Calculated properties

At the DFT-LDA level, ordered SnS<sub>0.25</sub>Se<sub>0.5</sub>Te<sub>0.25</sub> [Pm] shows an effective mass of electrons of 0.21 m_e.

At the DFT (PBEsol) level, TiMoNi<sub>4</sub>(110) [C2/m] (7.5-Å-thick slab) shows an average nearest-neighbor distance of 2.437 Å, a z<sub>max</sub> − z<sub>min</sub> of the slab's atomic positions of 6.358 Å and a shortest interatomic distance d<sub>min</sub> of 2.379 Å.

At the DFT-LDA level, an ultrathin sheet of ordered HfS<sub>0.5</sub>Se<sub>1.5</sub> [Pm] (number of layers: 1) shows an effective mass of electrons of 0.32 m_e.

When bulk CsF (rocksalt, Fm-3m) is measured, the band gap is 9.9 eV. At the HSE06 hybrid DFT level, B1 CsF(110) (12.8-Å-thick slab) shows a computed band gap E<sub>g</sub> of 5.69 eV.

At the DFT (PBE) level, CsRbSn4Cl5Br5 [P1] shows an E<sub>f</sub> of -1.24 eV per atom.

According to HSE06@PBE, an ultrathin sheet of HfSn<sub>2</sub>S<sub>5</sub>Se [Cm] (number of layers: 1) has a computed direct band gap of 2.086 eV.

At the SevenNet-l3i5 (machine-learned potential) level, a neutral missing O atom (VO) (next to 1 Ga and 3 Zn) in InGaZnO<sub>4</sub> [R3m] (28-atom supercell, referenced to the pure elements) shows a formation enthalpy of 4.38 eV.

At the PBE+U level, TiIrO<sub>4</sub> [P2<sub>1</sub>/c] shows an electronic density of states near the Fermi level (within about 0.4 eV) of 0.443 states/eV per atom.

According to PET-OMat-S (machine-learned potential), Cl incorporated on the S sublattice (ClS) in HfSTe [P-6m2] (1 of 8 replaced) (remark: doubtful: it includes the strain energy of another functional's geometry) has a substitution energy E<sub>sub</sub> of -0.80 eV.

At the DFT (PBE) level, Co<sub>3</sub>NiSi<sub>4</sub> [R3] shows an electronic density of states near the Fermi level (within about 0.4 eV) of 0.352 states/eV per atom.

According to DFT-LDA, PdNiSi<sub>2</sub>(001) [P2<sub>1</sub>/m] (5.8-Å-thick slab) (remark: doubtful: it includes the strain energy of another functional's geometry) has a surface energy per unit area of 2.15 J/m^2.

At the MACE-MPA-0 (machine-learned potential) level, neutral O in an interstitial position (O<sub>i</sub>) in Y<sub>3</sub>InN<sub>4</sub> [Cmmm] (32-atom supercell, referenced to the pure elements) shows a formation enthalpy of 0.03 eV.

At the PET-OMAD-S (machine-learned potential) level, ordered Sc<sub>0.5</sub>Al<sub>0.5</sub>N(11-20) [P3m1] (5.0-Å-thick slab) shows a surface energy per unit area of 1.66 J/m^2.

According to HSE06 hybrid DFT, an ultrathin sheet of Bi<sub>2</sub>Sb<sub>4</sub>TeSe<sub>8</sub> has an ionization energy of 5.89 eV.

According to r2SCAN meta-GGA, InAl<sub>2</sub>AsSb<sub>2</sub>(010) [Cm] (6.6-Å-thick slab) has an ionization energy of 5.13 eV.

When HfPdSi (Pnma) is measured, the volume is 16.05 Å³/atom (diffraction). According to CHGNet 0.3.0 (machine-learned potential), HfPdSi [Pnma] has an average volume per atom of 16.3 Å^3/atom.